First-principles data

[Stillinger-Weber (force field)] CdHgS2 (space group P3m1): volume = 25.0 Å³/atom
[DFT-r2SCAN] scheelite-type BaWO4 (space group I41/a): volume = 16.9 Å³/atom
[DFT-HSE06] Cs2PtCl2Br2 (space group Pmm2), -1% equibiaxial strain in (001): volume = 40.5 Å³/atom
[rigid-ion Morse (force field)] LiNbO3-type MgTiO3 (space group R3c), uniaxial strain ε = -1% along [11-20]: volume = 10.2 Å³/atom; vs experiment: unstrained MgTiO3 (R-3): volume = 10.26 Å³/atom (diffraction)